Computed values

crystal; symmetry; system; functional; remark; result; expt.
cubic Li₃PoF; Pm3̄m; -; HSE06; -; net spin moment 0.00 μB per atom; -
scheelite dysprosium vanadate; -; -; r2SCAN; 4f levels left out; calculated band gap 3.13 eV; DyVO4 (I41/amd): optical gap 3.72 eV (roughly, at an unstated temperature, by diffuse reflectance, on a polycrystal)
cubic NbOsSn; F4̄3m; -; r2SCAN with the coupling to phonons; -; r2SCAN Sommerfeld coefficient 18.20 mJ/(mol K²); -
tetragonal PrRu₄B₄(110); P4₂/n; -; r2SCAN; -; surface formation energy 2.21 J m-2; -
monoclinic FeTi₂NbO₈; C2/m; -; r2SCAN+U; -; incompressibility 221 GPa; -
tetragonal Ti₂O₂Te; P4₂/nmc; gap: HSE06, wavelength: 225, period: 100, width: 30, height: 150; Meep, on r2SCAN+U with the gap of HSE06; -; "wire-grid polarisation extinction ratio for 225 nm light 54.9 dB; WGP transmission T (λ = 225 nm) 36 %"; -
Al7BN8; Cm; -; r2SCAN, at 300 K with vibrations; -; equilibrium volume at 300 K (r2SCAN + phonons) 9.91 A^3/atom; -
Rb2Hf3O6(O2); P-1; -; HSE06; -; mean atomic volume 16.5 A^3/atom; -
cubic Co₂MnAl; Fm3̄m; double counting: fixed, bands: r2scan, kelvin: 600; r2SCAN+DMFT at 600 K with a fixed double counting; -; "sensitivity of the electrical resistivity to a factor-of-ten decrease in the assumed scattering rate 12 %; S²σ (paramagnetic, DMFT, T = 600 K) 0.3 μW/(cm K²); κe(600 K) from paramagnetic DMFT 7.6 W m-1 K-1"; -
Fe2CoRh; Fm-3m; -; phonons alone in PBEsol, with the spins held in order, at 300 K; -; "resistivity due to electron-phonon scattering at 300 K 3.92 μΩ-cm; electronic mean free path ℓ (300 K, phonon scattering only) 53.9 nm"; -
monoclinic RuAsTe(100); P2₁/c; -; r2SCAN+rVV10; -; electron work function 4.83 eV; -
orthorhombic CsB₃Se₅; P2₁2₁2₁; -; HSE06; -; calculated minimum direct energy gap 2.69 eV; -
orthorhombic Pb₂LaCu₃O₇; Pmmm; -; r2SCAN; -; net spin moment 0.00 μB per atom; -
tetragonal TaNbRe; I4mm; -; phonons alone in PBEsol, at 300 K, with spin-orbit coupling; -; "intrinsic (phonon-limited) resistivity ρe-ph at T = 300 K with spin-orbit coupling (SOC) 4.63 μΩ-cm; electron MFP at 300 K, SOC included 24.8 nm"; -
LiAl2PS2; Cmc21; -; r2SCAN; -; mean atomic volume 20.1 A^3/atom; -
hexagonal Sc₄AlO₃; P6₃/mmc; -; r2SCAN; -; heat of formation -2.46 eV/atom; -
orthorhombic La₃AlTe₆(221); Cmc2₁; -; r2SCAN; -; surface formation energy 0.39 J m-2; -
hexagonal Ti₂Be₃Si; P6₃/mmc; -; r2SCAN; -; net spin moment 0.28 μB per atom; -
InSi2P; Pmn21; -; r2SCAN; -; electronic part of the relative permittivity (εel) 11.05; -
monoclinic Se₅S; C2; -; r2SCAN+rVV10; -; net spin moment 0.00 μB per atom; -
Sc2NiAl; P4/mmm; -; r2SCAN; -; "crystallographic density Dx 4.16 g/cc; ΔE vs. competing phases 44 meV/atom; cohesive energy (E_coh) 4.55 eV/atom; DOS(EF) 0.55 per eV per atom"; -
monoclinic ReOsGaAl₂Si; C2; -; HSEsol; -; "electronic part of the relative permittivity (εel) 17.68; min ω_opt(Γ) 130 cm⁻¹; wavenumber of the highest vibrational mode at the Brillouin zone center with TO–LO splitting 466 cm⁻¹"; -
cubic RuBi₃; Im3̄; -; r2SCAN; -; heat of formation 0.13 eV/atom; -
orthorhombic Li₃Zr₃Se₄S₂; Fddd; -; r2SCAN; -; "crystallographic density Dx 4.90 g/cc; ΔE vs. competing phases 69 meV/atom; cohesive energy (E_coh) 4.72 eV/atom; DOS(EF) 0.35 per eV per atom"; -